{"compound": "BN", "space_group": "P-6m2", "system": "sheet, 3 layers", "method": "HSE06@PBE", "calculated band gap [eV]": 5.72, "measured": "BN (P-6m2): optical gap 6.1 eV (film, 1 layer, 10 K, deep-UV reflectance and photoluminescence)"}